First-principles data

Calculations on trigonal Cu₂Pt in P3̄m1, trigonal with PET-OMAD-S (machine-learned potential) yield an E_form of -0.09 eV atom⁻¹.

Calculations on cubic AgLiS in F4̄3m, cubic with LDA yield an E_form of -0.75 eV atom⁻¹.

With r2SCAN, we obtain for monoclinic ZrGe₂SiO₈ in C2/m, monoclinic (remark: doubtful: it includes the strain energy of another functional's geometry) an E_form of -2.45 eV atom⁻¹.

With LDA, we obtain for orthorhombic VNbO₄ in Cmmm, orthorhombic (remark: doubtful: it includes the strain energy of another functional's geometry) an E_form of -3.00 eV atom⁻¹.

With PBE+U, we obtain for monoclinic W₂CoNaO₈ in P2/c, monoclinic an E_form of -2.00 eV atom⁻¹.

Calculations on hexagonal W₃Hf₂N₅ in P6̄m2, hexagonal with LDA (remark: doubtful: it includes the strain energy of another functional's geometry) yield an E_form of -1.04 eV atom⁻¹.

Calculations on hexagonal MoNbSe₄ in P6̄m2, hexagonal with PBE+D3(BJ) yield an E_form of -0.75 eV atom⁻¹.

With MACE-MPA-0 (machine-learned potential), we obtain for monoclinic NiPtTi₂Si₂ in P2₁/m, monoclinic an E_form of -0.93 eV atom⁻¹.

Calculations on monoclinic ReWS₂Se₂ in Pm, monoclinic with r2SCAN (remark: doubtful: it includes the strain energy of another functional's geometry) yield an E_form of -0.48 eV atom⁻¹.

With PBE, we obtain for cubic ScNa₃I₆ in Fm3̄m, cubic an E_form of -1.23 eV atom⁻¹.

With LAK, we obtain for hexagonal PtCo₂Fe in P6̄m2, hexagonal (remark: doubtful: it includes the strain energy of another functional's geometry) an E_form of -0.03 eV atom⁻¹.

With r²SCAN+D3(BJ), we obtain for rhombohedral GaBiSe₂Te in R3m, rhombohedral an E_form of -0.36 eV atom⁻¹.

With PBE+U, we obtain for monoclinic Cr₄CaSr₃O₁₂ in Pm, monoclinic an E_form of -2.59 eV atom⁻¹.

Calculations on Hf2N2O in C2/m with MACE-MPA-0 (machine-learned potential) yield an E_form of -2.27 eV atom⁻¹.

With PBEsol, we obtain for AgMn4O8 in R-3m an E_form of -1.53 eV atom⁻¹.

With PBEsol, we obtain for rhombohedral Zr₅C₂N₃ in R3̄m, rhombohedral an E_form of -1.59 eV atom⁻¹.

With MS2, we obtain for trigonal InGaSb₂ in P3m1, trigonal an E_form of -0.08 eV atom⁻¹.

With PBEsol, we obtain for rhombohedral Pd₃Hf in R3̄m, rhombohedral an E_form of -0.88 eV atom⁻¹. Measurements on Pd3Hf (P63/mmc) find a formation enthalpy of -354 kJ/mol.

With PBE+D3(BJ), we obtain for monoclinic TaSnSe₂Te₂ in Cm, monoclinic an E_form of -0.33 eV atom⁻¹.

Calculations on trigonal LuYLa₂O₆ in P3m1, trigonal with PBE yield an E_form of -3.46 eV atom⁻¹.

Calculations on Co4GaAlO7 in P63/mmc with PBE+U yield an E_form of -1.81 eV atom⁻¹.

Calculations on orthorhombic VHfO₄ in P2₁2₁2, orthorhombic with r2SCAN yield an E_form of -3.24 eV atom⁻¹.

With PBEsol, we obtain for Ba2CaWO6 in I4/m an E_form of -2.87 eV atom⁻¹.

Calculations on an ultrathin sheet of TaInS₂Se₂ with PET-MAD-S 1.6 (machine-learned potential) yield an E_form of -0.79 eV atom⁻¹.

Calculations on trigonal InKBr₂ in P3̄m1, trigonal with PBEsol yield an E_form of -1.25 eV atom⁻¹.

Calculations on rhombohedral SnGeC₃ in R3m, rhombohedral with PET-OMat-S (machine-learned potential) yield an E_form of 0.97 eV atom⁻¹.

With PBE, we obtain for trigonal AlGaBSb₃ in P3m1, trigonal an E_form of 0.19 eV atom⁻¹.

Calculations on hexagonal MoW₃O₈ in P6̄m2, hexagonal with rVV10 yield an E_form of -2.02 eV atom⁻¹.

With PBE, we obtain for orthorhombic NbZr₂N₃ in Cmcm, orthorhombic an E_form of -1.50 eV atom⁻¹.

With PBEsol, we obtain for LiNiZn2 in Fm-3m an E_form of -0.24 eV atom⁻¹.

Calculations on tetragonal Th₂N₂S in I4/mmm, tetragonal with SevenNet-0+D3(BJ) (machine-learned potential) yield an E_form of -2.01 eV atom⁻¹.

Calculations on Pt2GaBi in Pmmn with rev-vdW-DF2 yield an E_form of -0.32 eV atom⁻¹.